Computed values

Crystal & Symmetry & System & Method & Remark & Net moment [μB/atom] & expt. \\
\hline
Mn$_6$SbCoO$_{12}$ & P1 & - & r2SCAN & - & 1.30 & - \\
MnCoB$_2$ & Pmn2$_1$ & +1% [100] uniaxial strain & revPBE & - & 0.47 & unstrained Co0.5Mn0.5B (alloy, Pnma): saturation moment per atom 0.4245 μB (VSM) \\
Pb2ZrRuO6 & Fm-3m & on the lattice of Ba2ZrRuO6 & SCAN & - & 0.00 & - \\
PrHg$_2$ & P6/mmm & - & PBE & not the ground state & 0.90 & - \\
BiRuFe2O6 & R3 & - & LDA & doubtful & 0.10 & - \\
TiAu$_2$ & I4/mmm & (001) plane strained biaxially by +1.6% & LDA & - & 0.00 & - \\
Co3Fe & Pm-3m & - & rev-vdW-DF2 & - & 1.82 & - \\
LiReSbBi & I4/mmm & - & PW91 & doubtful & 0.09 & - \\
NbCo$_3$ & Pm$\bar{3}$m & cell parameters taken from NbRu$_3$ & RPBE & - & 0.46 & unstrained NbCo3 (C15, Fd-3m): saturation moment per atom 0.128 μB \\
CdCo3O4 & Pm-3m & - & PBEsol & not the ground state & 1.11 & - \\
RuCoMnNi & Pmmm & - & PBE & doubtful & 0.66 & - \\
BaCuB$_2$O$_5$ & C2 & - & SCAN & - & 0.11 & - \\
Ti$_2$Ta$_2$Co$_5$Ni & P4/mmm & - & WC & - & 0.33 & - \\
La$_2$MoN$_2$O$_2$ & P$\bar{6}$m2 & at 10 gigapascals & revPBE & doubtful & 0.16 & - \\
CaMn$_2$Pb$_2$ & I4/mmm & AFM, alternating (100) planes & WC & - & 0.00 & - \\
BaMn$_2$As$_2$ & I4/mmm & AFM, alternating (100) planes & PBE & - & 0.00 & - \\
Co$_2$PCl & R3m & at 4 gigapascals & rev-vdW-DF2 & - & 0.35 & - \\
Co$_2$SiO$_4$ & Fd$\bar{3}$m & - & BLYP & - & 0.86 & - \\
VS & Fm$\bar{3}$m & - & LDA & not the ground state & 0.68 & - \\
Re2Co4TlGa & R-3m & on the lattice of Mn2Co4TlGa & PBE & - & 0.47 & - \\
LiMn$_2$Ge$_3$O$_9$ & P$\bar{1}$ & - & PBE+U & - & 0.60 & - \\
cubic LaCoO$_3$ & - & at 3 gigapascals & r2SCAN & - & 0.00 & LaCoO3 (phase not stated): saturation moment per atom 0.12 μB (10 K, tensile-strained epitaxial film on LSAT(110), magnetization curve) \\
K$_2$IrMoO$_6$ & P4/mmm & - & r2SCAN & - & 0.10 & - \\
FeNiO$_3$ & R$\bar{3}$ & (10$\bar{1}$0) plane strained biaxially by +2% & PBE & - & 0.38 & - \\